YCo2Si2 (I4/mmm): theory against experiment

Lattice constant a
- calculated, DFT-PBE: 3.877 Å
- calculated, DFT-r2SCAN: 3.852 Å
- calculated, DFT-PBEsol: 3.833 Å
- expt.: 3.888 Å (powder, X-ray diffraction)

Lattice constant c
- calculated, DFT-PBE: 9.756 Å
- calculated, DFT-PBEsol: 9.671 Å
- calculated, DFT-r2SCAN: 9.728 Å
- expt.: 9.734 Å (powder, X-ray diffraction)